At the r²SCAN level, Ni₃YBa₂O₇ (Pmmm) shows a largest atom-resolved magnetic moment of 1.31 μ_B, a spontaneous magnetization of 0.02 T and a magnitude of the spin polarization at the Fermi level of 26 %.
In the lab, Fe6NbGe6 (P6/mmm) shows an ordered moment of 2.05 μB (for Fe, 2 K, powder neutron diffraction). At the r²SCAN level, Fe₆NbGe₆ (P6/mmm) shows a largest atom-resolved magnetic moment of 2.50 μ_B, a spontaneous magnetization of 0.00 T, a magnitude of the spin polarization at the Fermi level of 0.00 % and an energy of the lowest non-ferromagnetic order relative to the ferromagnetic state of -30 meV per magnetic atom.